Calculated properties

Within PET-OMAD-S (machine-learned potential), Al<sub>4</sub>InAsSb<sub>4</sub> [R3m] (lattice parameters set to GaAl<sub>4</sub>AsSb<sub>4</sub> values) is found to have a lowest optical phonon at the zone centre (negative if imaginary) of 31.65 cm⁻¹.

Within HSE, Zn<sub>3</sub>CdO<sub>4</sub> [P-4m2] (+1% strain along [001], no Poisson relaxation) is found to have a calculated smallest direct gap of 1.801 eV, an energy relative to the unstrained cell of 0.655 meV/atom and a uniaxial stress, positive in tension of 1.614 GPa. In the lab, Zn3CdO4 (alloy, P63mc) shows a band gap of 2.46 eV (film, near-band-edge luminescence).

MnB<sub>2</sub> (manganese diboride) [Cmmm] was studied in GGA-PBEsol (remark: not the ground state), where its volume equals 7.3 Å³/atom. In the lab, MnB2 (P6/mmm) shows a volume of 7.92 Å³/atom (diffraction).

Within HSE, Zr<sub>3</sub>Cd<sub>2</sub>O<sub>8</sub> [C2/m] is found to have a lowest optical phonon at the zone centre (negative if imaginary) of 90.48 cm⁻¹.

Within r2SCAN+SOC, HgW<sub>8</sub> [I4/mmm] (+3.6% strain applied along the [001] axis) is found to have a density of states within about 0.2 eV of the Fermi level of 0.563 states/eV per atom, an energy relative to the unstrained cell of 19.09 meV/atom and a uniaxial stress, positive in tension of 9.982 GPa.

Within GGA-PBEsol, GdB6 [Pm-3m] (remark: without LO-TO splitting) is found to have a top optical phonon of 1347 cm-1. When GdB6 (Pm-3m) is measured, the highest zone-centre phonon is 1279 cm⁻¹ (A1g mode, Raman).

Within GGA-PBEsol, NbGaF6 [P312] (+1.6% biaxial strain in the (0001) plane) is found to have an energy relative to the unstrained cell of 0.213 meV/atom and a mean in-plane stress, positive in tension of 0.101 GPa.

Within r2SCAN+D3(BJ), ZrZn<sub>2</sub>O<sub>4</sub> [Imma] (remark: without LO-TO splitting) is found to have a top optical phonon of 675 cm-1.

Within r²SCAN, AlGaP<sub>2</sub> [Pmm2] is found to have an energy of formation of -0.63 eV/atom.

CaSc<sub>2</sub>O<sub>4</sub> (calcium scandate) [Fd-3m] was studied in GGA-PBEsol, where its bulk modulus equals 144 GPa.

Within HSE, monoclinic CaGe<sub>2</sub>O<sub>5</sub> (-3% strain along [010], no Poisson relaxation) is found to have a calculated band gap of 4.97 eV.

Ga<sub>2</sub>AlZr<sub>6</sub>N<sub>3</sub> [C2/m] was studied in LDA (remark: doubtful: it includes the strain energy of another functional's geometry), where its energy of mixing from Zr2GaN and Zr2AlN in the R-3m structure equals 3.095 meV/atom.

Ta<sub>4</sub>SiCN<sub>2</sub> [Pmm2] was studied in optB88-vdW, where its volume equals 12.6 Å³/atom.

ZnSiBi<sub>2</sub> [I-42d] was studied in GGA-PBEsol, where its density of states within about 0.2 eV of the Fermi level equals 0.059 states/eV per atom.

SnHf<sub>3</sub> [Pm-3m] (lattice parameters set to Ti<sub>3</sub>Sn values) was studied in SevenNet-l3i5 (machine-learned potential), where its lowest optical phonon at the zone centre (negative if imaginary) equals 114.6 cm⁻¹.

Within r²SCAN, Al<sub>3</sub>Ni<sub>4</sub>Ru<sub>2</sub>Ge<sub>3</sub> [I4/mmm] (remark: doubtful: the cell and its end members may not have kept one structure) is found to have an energy of mixing from RuNi2Al3 and RuNi2Ge3 in the P4/mmm structure of -25.58 meV/atom.

hexagonal gadolinium oxide (strained +3.38% in shear between [1-100] and [0001]) was studied in LDA, where its net moment equals 2.80 μB/atom.

Within r2SCAN+D3(BJ), Cu<sub>4</sub>Si [I-42m] is found to have a calculated band gap of 0.00 eV.

Within optB88-vdW, TaMg<sub>2</sub>N<sub>3</sub> [Cmc2<sub>1</sub>] (remark: doubtful: it includes the strain energy of another functional's geometry) is found to have an energy relative to the C2/c structure of 33.37 meV/atom.

Within GGA-PBEsol, Cu<sub>4</sub>Zr<sub>3</sub>Si<sub>2</sub> [P-62m] is found to have a density of states within about 0.2 eV of the Fermi level of 0.375 states/eV per atom.

Al<sub>7</sub>P<sub>6</sub>As [R3m] was studied in GGA-PBEsol, where its calculated band gap equals 1.16 eV.

Within LDA, Ag<sub>6</sub>N<sub>2</sub>O<sub>6</sub>SeS [R3] (remark: doubtful) is found to have a mean electronic relative permittivity of 5.549 and a long-wavelength refractive index (mean over directions) of 2.356.

Within r²SCAN, Ta2Ag [P4/nmm] is found to have a density of 14.73 g/cm³, a mean distance to the nearest neighbour of 2.825 Å, a lattice constant a of 3.337 Å, a lattice constant c of 9.513 Å and a mean distance from the Ag site to its 14 nearest neighbours of 3.021 Å.

Within GW (G₀W₀@HSE06), BiAlScLiO<sub>6</sub> [R3] is found to have a calculated band gap of 3.60 eV.